Computed values

In$_{3}$P$_{2}$As (space group P3m1, no. 156) (-1% isotropic strain within the (0001) plane) was studied in SevenNet-0 (machine-learned potential), where its volume equals 27 Å³/atom. CdI2-type TiTe$_{2}$ was studied in PBE+D3(BJ), where its volume equals 25 Å³/atom. Measurements on it find a volume of 26.76 Å³/atom (diffraction). In$_{3}$Ga$_{2}$BN$_{6}$ (space group P3m1, no. 156) (at 7.5 GPa) was studied in GFN1-xTB (tight binding), where its volume equals 13 Å³/atom. Ge2SbScTe5 (space group P3m1) (+1% uniaxial strain along [1-100]) was studied in rev-vdW-DF2, where its volume equals 29 Å³/atom. cubic CsPbF$_{3}$ (space group Pm$\bar{3}$m, no. 221) (+1% [111] uniaxial strain) was studied in PBE+D3(BJ), where its volume equals 23 Å³/atom. In experiments on unstrained CsPbF3 (Pm-3m), the volume is 22.12 Å³/atom (diffraction). Within GGA-PBE, Ni$_{2}$Ag$_{3}$Cu$_{2}$Ga (space group Pmmm, no. 47) is found to have a volume of 14 Å³/atom. Within PET-OMAD-S+D3(BJ) (machine-learned potential), w-BN is found to have a volume of 6 Å³/atom. When BN (F-43m) is measured, the volume is 5.91 Å³/atom (diffraction). Within DFT-LDA, cubic CaTiO$_{3}$ (space group Pm$\bar{3}$m, no. 221) (at 8 GPa) is found to have a volume of 11 Å³/atom. In experiments on CaTiO3 (Pnma) at ambient pressure, the volume is 11.18 Å³/atom (diffraction). Within PET-OMat-S (machine-learned potential), Sn$_{2}$Ge$_{3}$Te$_{5}$ (space group C2/m, no. 12) is found to have a volume of 29 Å³/atom. Mg2Zn2TeSe3 (space group Fmm2) was studied in PET-OMat-S (machine-learned potential), where its volume equals 27 Å³/atom. Within PET-OMat-S (machine-learned potential), Sb2Ga2PAs3 (space group Pm) is found to have a volume of 28 Å³/atom. Within GGA-PBEsol, RuCuAl$_{2}$ (space group Amm2, no. 38) is found to have a volume of 13 Å³/atom. Within GGA-PBEsol, Fe$_{2}$Pt$_{3}$Ni$_{3}$ (space group P$\bar{4}$m2, no. 115) (-1% isotropic strain within the (001) plane) is found to have a volume of 12 Å³/atom. Within r2SCAN meta-GGA, Ta$_{2}$Mo$_{2}$Ge$_{3}$Si$_{5}$ (space group Amm2, no. 38) is found to have a volume of 15 Å³/atom. Fe$_{6}$PtNi$_{5}$ (space group P4/mmm, no. 123) (+1.6% [110] uniaxial strain) was studied in PET-OMat-S (machine-learned potential), where its volume equals 12 Å³/atom. Sr$_{3}$AlAs$_{3}$ (space group Cmce, no. 64) (-3% [100] uniaxial strain) was studied in GGA-PBE, where its volume equals 29 Å³/atom. In the lab, unstrained Sr3AlAs3 (Cmce) shows a volume of 28.48 Å³/atom (200 K, diffraction). Within PET-OMat-S (machine-learned potential), InBPSb (space group R3m, no. 160) is found to have a volume of 22 Å³/atom. Within GGA-PBEsol, Na$_{6}$CSe (space group P$\bar{6}$m2, no. 187) is found to have a volume of 22 Å³/atom. Ho$_{5}$Pr$_{3}$CoCd$_{3}$ (space group P6$_{3}$mc, no. 186) was studied in GGA-PBE, where its volume equals 28 Å³/atom. Within GGA-PBEsol, Pt2PdNiSi4 (space group Pm) (-1% biaxial strain in the (001) plane) is found to have a volume of 14 Å³/atom. Within MACE-MPA-0 (machine-learned potential), KIn$_{2}$CSb (space group P4mm, no. 99) (+1.5% isotropic strain within the (001) plane) is found to have a volume of 30 Å³/atom. Within GGA-PBEsol, V$_{2}$N (space group P4$_{2}$/mnm, no. 136) is found to have a volume of 10 Å³/atom. Ba$_{2}$F$_{2}$ClI (space group P4mm, no. 99) was studied in DFT-LDA, where its volume equals 24 Å³/atom. Within r2SCAN meta-GGA, fcc Pt is found to have a volume of 15 Å³/atom. In experiments on it, the volume is 15.08 Å³/atom (diffraction).